1. GaAl3N4 [P-43m], +0.8% biaxial strain in the (001) plane: GGA-PBEsol calculated lowest direct bandgap 3.213 eV [experiment: GaAl3N4 (alloy, P63mc): band gap 5.2 eV (film, doped, 295 K, photoluminescence)]
2. S8TiZr3, atomically thin sheet: r²SCAN me* 0.55 mₑ
3. Mo2N3W [C2/m, No. 12]: PET-MAD-S 1.6 (machine-learned potential) bulk modulus B0 311 GPa
4. KO3Br [R3m], +2.4% uniaxial strain along [1-100], other dimensions held: GGA-PBE mean NN distance 1.930 Å, shortest Br–neighbor distance in the first coordination shell 1.691 Å, maximum first-shell bond length around bromine 1.693 Å
5. BST 50/50 [Cm, No. 8]: GGA-PBEsol atomic volume 12.2 Å^3/atom
6. LuCuSn [P63mc], -1.6% biaxial strain in the (10-10) plane: GGA-PBEsol DOS within ~0.2 eV of EF 0.163 states/eV per atom, energy difference ΔE with respect to the unstrained lattice 6.002 meV per atom, average in-plane stress (σxx + σyy)/2 (tensile > 0) -2.866 GPa
7. tetragonal CuMnAs [P4/nmm]: GGA-PBE net magnetization 0.00 Bohr magnetons per atom
8. B6N5P [R32, No. 155], at 4 GPa: rev-vdW-DF2 me* 0.68 mₑ
9. GeSb2Se2Te2, sheet: GLLB-SC direction-averaged hole mass mh (harmonic mean) 0.521 mₑ
10. NSeTa [P2_1/c, No. 14], -1.6% strain applied along the [010] axis: r²SCAN DOS within ~0.4 eV of EF 0.122 states/eV per atom
11. Mg3O4Sn [Pm-3m, No. 221]: LAK DOS within ~0.2 eV of EF 0.051 states/eV per atom
12. Mg4N4V [P-43m, No. 215], ferromagnetic: GGA-PBE DOS within ~0.4 eV of EF 0.281 states/eV per atom, spin polarization around the Fermi energy 96.39 %, highest spin moment of any atom 0.940 Bohr magnetons
13. lithium bismuthate [R-3c, No. 167]: MACE-MPA-0 (machine-learned potential) (remark: without LO-TO splitting) highest phonon wavenumber at q = 0 (without LO–TO splitting) 635 cm⁻¹
14. TaV2W [Fm-3m, No. 225]: GGA-PBEsol calculated density 13.19 g/cm3, mean NN distance 2.672 Å, a 6.171 Å, mean bond length between the Ta site and its 8 nearest neighbours 2.672 Å
15. RuNiGeSi [P21], +0.5% uniaxial strain along [010]: GGA-PBEsol a 4.625 Å, b lattice parameter 4.658 Å, lattice constant c 4.686 Å, calculated density 8.570 g/cm3, mean NN distance 2.399 Å, shortest Si–neighbor distance in the first coordination shell 2.402 Å
16. Bi2In2Te3 [R-3m, No. 166]: PBE+D3(BJ) atomic volume 31.2 Å^3/atom
17. HfS8Sn2Zr [P3m1, No. 156], -0.8% (0001) biaxial strain: PBE+D3(BJ) direction-averaged hole mass mh (harmonic mean) 0.817 mₑ
18. GeSSe, atomically thin sheet: PW91 (remark: doubtful: the gap is so narrow that the bands may be crossed or inverted) calculated E_gap 0.13 eV
19. CoF5Tl2 [Cmcm, No. 63]: PBE+U highest spin moment of any atom 3.220 Bohr magnetons
20. Ge2MgO6Zn [R3, No. 146]: HSE06@PBE calculated lowest direct bandgap 4.977 eV
21. Mo3S7SeV [P3m1, No. 156], -0.5% (0001) biaxial strain: HSE06 net magnetization 0.08 Bohr magnetons per atom
22. Mg6O4SSe [P-3m1, No. 164]: GGA-PBEsol a 3.242 Å, lattice constant c 16.20 Å, calculated density 3.612 g/cm3, mean NN distance 2.259 Å
23. GeSb2Te4, sheet: WC (remark: doubtful) ionization potential (IP) 4.58 eV
24. AgAlCuPt [Pmmm, No. 47], -0.8% strain applied along the [010] axis: LAK DOS within ~0.2 eV of EF 0.336 states/eV per atom, mean magnitude of the group velocity on the Fermi surface 7.909 10⁵ m/s
25. AgCuO6Ta2 [R32, No. 155], -0.5% strain applied along the [0001] axis: PET-OMat-S (machine-learned potential) atomic volume 11.8 Å^3/atom
26. InBP2 [R3m], -2.4% biaxial strain in the (0001) plane: PET-OMAD-S (machine-learned potential) atomic volume 17.1 Å^3/atom
27. wurtzite boron monophosphide [P6_3mc, No. 186]: MACE-MPA-0 (machine-learned potential) bulk modulus B0 146 GPa [experiment: BP (zinc blende, F-43m): bulk modulus 173 GPa (elastic measurements)]
28. C2SiZr [P3m1, No. 156], -1.6% (0001) biaxial strain: r²SCAN+D3(BJ)-ATM (remark: doubtful) direction-averaged optical dielectric constant 13.18, orientationally averaged refractive index in the long-wavelength limit 3.631
29. AlAs2Ga [R3m, No. 160], -1.6% (0001) biaxial strain: MACE-MPA-0 (machine-learned potential) energy difference ΔE with respect to the unstrained lattice 6.105 meV per atom, average in-plane stress (σxx + σyy)/2 (tensile > 0) -2.655 GPa
30. cesium hexabromoselenate(IV) [Fm-3m, No. 225]: r²SCAN+D3(BJ)-ATM lowest q = 0 optical phonon frequency ν_opt (minus sign if imaginary) 42.06 cm⁻¹, direction-averaged optical dielectric constant 4.106, orientationally averaged refractive index in the long-wavelength limit 2.026, birefringence (ne − no) 0.000
31. KLaO6Ti2 [P4/mmm, No. 123]: AM05 (remark: doubtful) me* 0.60 mₑ
32. Zn4S3Se [P3m1], at 1.5 GPa: WC calculated lowest direct bandgap 1.564 eV